Calculated properties

Zn2STe in P3m1 (-0.75% uniaxial strain along [1-100]) was studied in HSE06@PBE, where its computed minimum vertical band gap equals 1.036 eV.

Within PBE, rutile TiO2 in P4_2/mnm (at 7.5 GPa) is found to have a computed minimum vertical band gap of 1.844 eV. When TiO2 (rutile, P42/mnm) at ambient pressure is measured, the smallest direct gap is 3.2 eV.

HfSi2N4 in Imma (on the lattice of GeSi2N4) was studied in PBE0, where its computed minimum vertical band gap equals 2.477 eV.

wurtzite MgTe (+0.5% biaxial strain in the (0001) plane) was studied in PBEsol, where its computed minimum vertical band gap equals 2.200 eV. As measured, unstrained MgTe (β, wurtzite, P63mc) has a band gap of 3.49 eV (direct).

RbAlPBr in Cc (+1.5% biaxial strain in the (100) plane, other dimensions held) was studied in HSE06, where its computed minimum vertical band gap equals 2.832 eV.

orthorhombic tridymite (SiO2) in C222_1 was studied in PBE0, where its computed minimum vertical band gap equals 8.015 eV. In the lab, SiO2 (P42/mnm) shows an optical gap of 8.75 eV (single crystal, 290 K, optical absorption threshold).

Within HSE06@PBE, gamma-InSe (-2% uniaxial strain along [0001]) (remark: doubtful: a single step from semilocal orbitals may not be sound here) is found to have a computed minimum vertical band gap of 0.637 eV. As measured, unstrained InSe (rhombohedral, R3m) has a smallest direct gap of 1.35 eV.

Sn2GeSiO8 in C2 (+3% uniaxial strain along [100], other dimensions held) was studied in HSE06@PBE, where its computed minimum vertical band gap equals 4.481 eV.

cadmoselite (CdSe) was studied in PW91, where its computed minimum vertical band gap equals 0.512 eV. As measured, it has a band gap of 1.74 eV (300 K).

Within PBE, Sc5In2N7 in C2/m (+1.6% biaxial strain in the (010) plane, other dimensions held) is found to have a computed minimum vertical band gap of 0.918 eV.

Within PBEsol0, InGa4P5 in I-4 is found to have a computed minimum vertical band gap of 3.102 eV.

Within HSE06@PBE, GaBAsP in R3m (+1.5% uniaxial strain along [1-100]) is found to have a computed minimum vertical band gap of 1.841 eV.